First-principles data

Task: estimate the r²SCAN+U result for ZnNiTe3O8 in C2.
Answer: maximum on-site magnetic moment 1.70 μ_B, net magnetization 0.00 T and energy of the lowest non-ferromagnetic order relative to the ferromagnetic state -6 meV per magnetic atom

Q: What does r²SCAN+rVV10 give for the Zr4SiC2(131) surface in Cmcm, no. 63?
A: The specific surface energy is 2.24 J/m^2.

Q: What does r²SCAN0 give for Ba9Ca17ScO27 in P3m1, no. 156?
A: The computed bandgap energy is 0.00 eV.

Q: What does r²SCAN give for the (100) surface of Ga15BN16 in Im-3m (remark: perhaps lowered by a distortion)?
A: The specific surface energy is 0.78 J/m^2.

Q: What does r²SCAN give for the (01-12) face of cadmium cyanamide (CdCN2) in R-3m, no. 166?
A: The IP is 5.01 eV.

Q: What does r²SCAN+rVV10 give for wurtzite-stannite copper cadmium germanium sulfide in Pmn21, no. 31?
A: The mean atomic volume is 19.5 Å3/atom.
In the lab, it shows a volume of 19.85 Å³/atom (diffraction).

Q: What does r²SCAN, by a search for non-collinear orders give for manganese gallium nitride (Mn3GaN) in Pm-3m, no. 221?
A: The net magnetic moment (non-collinear calculation) is 0.00 μB per formula unit.

Q: What does r²SCAN+rVV10 give for Sr3B2S6 in C2/c, no. 15?
A: The rigidity modulus is 24 GPa and the elastic modulus is 60 GPa.

Q: What does r²SCAN+rVV10 give for the (103) surface of AgCuHgSiS4 in I-4?
A: The specific surface energy is 0.57 J/m^2.

Task: estimate the r²SCAN+rVV10 result for ZrTa2C2 in R-3m, no. 166.
Answer: ΔH_f -0.85 eV/atom

Task: estimate the r²SCAN+rVV10 result for LiLaSb in P63/mmc, no. 194.
Answer: mean atomic volume 25.8 Å3/atom

Task: estimate the r²SCAN result for YZn3P3 in P63/mmc, no. 194.
Answer: mean atomic volume 19.3 Å3/atom